Q: What does LDA give for fluorite-type lutetium dihydride in Fm-3m (remark: without LO-TO splitting)?
A: The highest optical phonon frequency at Γ is 1231 cm⁻¹.
When it is measured, the highest zone-centre phonon is 1200 cm⁻¹ (powder, Raman spectroscopy).

Q: What does r2SCAN give for Ca1 Cr1 Se4 in #141?
A: The DOS within ~0.4 eV of E$_{F}$ is 0.307 states/eV per atom.